PET-MAD-S 1.6 (machine-learned potential) gives tetragonal Ba<sub>2</sub>TaS<sub>2</sub>Se<sub>2</sub> (I4/mmm) a minimum optical phonon frequency ω<sub>min</sub> at the Γ point (imaginary modes negative) of 61.16 1/cm.

HSE12 gives As substituting for Te (site 3 of 5) in a sheet of In2Ga4Te5Se (1 in 15) (remark: doubtful) a VBM depth below vacuum of 5.51 eV.

r²SCAN predicts that a (010) slab of monoclinic Sr<sub>2</sub>ZrSnO<sub>6</sub> (P2<sub>1</sub>/c) (d<sub>slab</sub> = 8.7 Å) has a VBM depth below vacuum of 6.13 eV.

GGA-PBEsol predicts that the (101) surface of VFe2Pt3 (P4/mmm) (10.5 Å film) has an average DOS within approximately ±0.2 eV of the Fermi level of 0.936 states/eV per atom, a spin polarization near the Fermi level of -30.05 % and a maximum local spin moment of 3.097 μB.

r²SCAN gives a (110) slab of orthorhombic Zr<sub>3</sub>PtN (Cmcm) (d<sub>slab</sub> = 6.4 Å) a theoretical bandgap energy of 0.00 eV.

HSE12s+SOC gives a (11-20) slab of rhombohedral HgBiAs (R3m) (d<sub>slab</sub> = 8.0 Å) a theoretical bandgap energy of 0.75 eV.

r²SCAN gives tetragonal TiNbMoAl (P4mm) an average DOS within approximately ±0.2 eV of the Fermi level of 0.466 states/eV per atom and a ⟨v<sub>F</sub>⟩ of 2.922 10⁵ m/s.

HSE gives a (100) slab of orthorhombic KH<sub>2</sub>MnPO<sub>5</sub> (Pmn2<sub>1</sub>) (d<sub>slab</sub> = 8.5 Å) (remark: not the ground state) a VBM depth below vacuum of 6.01 eV.

BEEF-vdW gives the (110) surface of HfPd5In4 (P4/mmm) (9.4 Å film) (remark: doubtful: it includes the strain energy of another functional's geometry) a surface energy γ of 0.85 J m⁻².

HISS gives a P dopant on a Te site (next to 3 Ag and 3 Sb) in rhombohedral Ag<sub>4</sub>GeSb<sub>3</sub>Te<sub>8</sub> (R-3m) (site fraction 1/16) an average DOS within approximately ±0.4 eV of the Fermi level of 0.240 states/eV per atom.

MACE-MPA-0 (machine-learned potential) predicts that a Sn dopant on a Ga site in MAX-phase Nb<sub>2</sub>GaC (site fraction 1/8) has an energy of substitution of 0.50 eV.

HSE predicts that a Pb dopant on an As site in rhombohedral AuBi<sub>2</sub>As (R3m) (site fraction 1/7) has an average DOS within approximately ±0.4 eV of the Fermi level of 0.388 states/eV per atom.

HSE gives tetragonal Co<sub>3</sub>Ga<sub>2</sub> (P4/mmm) (remark: doubtful: the cells may be in different spin or electronic states, so their differences needn't come from the stated change) a net spin moment of 0.75 μ_B/atom.

GGA-PBEsol gives a (11-20) slab of hexagonal LiO (P-6m2) (d<sub>slab</sub> = 6.2 Å) a theoretical minimum direct band gap of 2.305 eV. Experimentally, bulk LiO (P63/mmc) has an optical gap of 3.0 eV (powder, 295 K, UV/Vis diffuse reflectance).

GGA-PBEsol gives a (101) slab of tetragonal Ti<sub>3</sub>Pd<sub>4</sub> (I4/mmm) (d<sub>slab</sub> = 9.6 Å) an average DOS within approximately ±0.2 eV of the Fermi level of 0.776 states/eV per atom.

PET-OMAD-S (machine-learned potential) predicts that a neutral Ga vacancy (site 4 of 4) in monoclinic Ga<sub>4</sub>AlAsSb<sub>4</sub> (Cm) (30-atom supercell, elemental reference states) has an energy of formation of 1.98 eV.

HISS predicts that monoclinic Ca<sub>2</sub>YO<sub>3</sub> (C2/m) has an atomic volume of 13.6 Å³ per atom.

PET-OMat-S (machine-learned potential) gives a Cu dopant on a Pt site in monoclinic WPt<sub>4</sub> (C2/m) (site fraction 1/24) an energy of substitution of 0.09 eV.

LDA predicts that a vanadium dopant on a Ti site in tetragonal TiNi<sub>2</sub>ZnAl<sub>4</sub> (I4/mmm) (site fraction 1/4) has an average DOS within approximately ±0.4 eV of the Fermi level of 0.401 states/eV per atom.

SevenNet-0 (machine-learned potential) predicts that monoclinic NbTi<sub>2</sub>Te<sub>2</sub>Se<sub>4</sub> (C2/m) (remark: doubtful: it includes the strain energy of another functional's geometry) has an energy of mixing ΔE<sub>mix</sub> (reference states: NbTi<sub>2</sub>Te<sub>6</sub> and NbTi<sub>2</sub>Se<sub>6</sub>, both in space group C2/m) of -22.09 meV per atom.

vdW-DF3-opt2 predicts that an Y dopant on a Ca site in hexagonal BaCaS<sub>2</sub> (P6<sub>3</sub>/mmc) (site fraction 1/8) has an energy of substitution of 0.13 eV.

HSE gives a (10-10) slab of rhombohedral NiCuSn<sub>6</sub> (R-3) (d<sub>slab</sub> = 8.9 Å) (remark: doubtful: the cells may differ in a second way, such as a distortion that only some of them made, so their differences needn't come from the stated change) an average DOS within approximately ±0.2 eV of the Fermi level of 0.355 states/eV per atom.

HISS predicts that monoclinic Bi<sub>2</sub>Sb<sub>4</sub>S<sub>3</sub>Te<sub>6</sub> (Cm) has a theoretical minimum direct band gap of 0.798 eV and a directionally averaged hole effective mass (harmonic mean) of 0.357 mₑ.

GGA-PBEsol gives a neutral Ga-on-Rh antisite in VRh2Ga (P4/mmm) (32-atom cell, from the pure elements) an energy of formation of 1.02 eV.

HSE gives Se substituting for O (6-fold site) in SrCu2O3 (Cmmm) (1 in 18) an energy of substitution of 3.32 eV.

r²SCAN predicts that the (110) surface of SrTl (Pm-3m) (17.0 Å film) has an average DOS within approximately ±0.2 eV of the Fermi level of 0.649 states/eV per atom.

GGA-PBEsol gives a neutral Ge interstitial in tetragonal GeS<sub>2</sub> (I-42d) (30 atoms per supercell) a maximum host-atom displacement Δr<sub>max</sub> of 1.792 Å.

HSE12 gives a (010) slab of monoclinic YInSe<sub>3</sub> (P2<sub>1</sub>/m) (d<sub>slab</sub> = 6.2 Å) a theoretical minimum direct band gap of 2.710 eV.

r2SCAN-L gives a Mg dopant on a Ti site in tetragonal Ti<sub>2</sub>PdAl<sub>8</sub> (P4/mmm) (site fraction 1/8) an average DOS within approximately ±0.4 eV of the Fermi level of 0.455 states/eV per atom.

GGA-PBEsol predicts that Ag6InAl (R-3) has an average DOS within approximately ±0.2 eV of the Fermi level of 0.235 states/eV per atom.

GFN1-xTB (tight binding) gives an I dopant on a Se site (next to 1 Nb and 2 Zr) in a sheet of Zr<sub>2</sub>NbSe<sub>6</sub> (site fraction 1/18) (remark: doubtful: the cells may differ in a second way, such as a distortion that only some of them made, so their differences needn't come from the stated change) an average DOS within approximately ±0.4 eV of the Fermi level of 0.696 states/eV per atom.

HLE17 gives a Mn dopant on an Al site (site 1 of 2) in monoclinic SrAl<sub>4</sub>O<sub>7</sub> (C2/c) (site fraction 1/8) a net magnetic moment of the simulation cell (spin only) of 3.997 μB and a maximum local spin moment of 3.813 μB.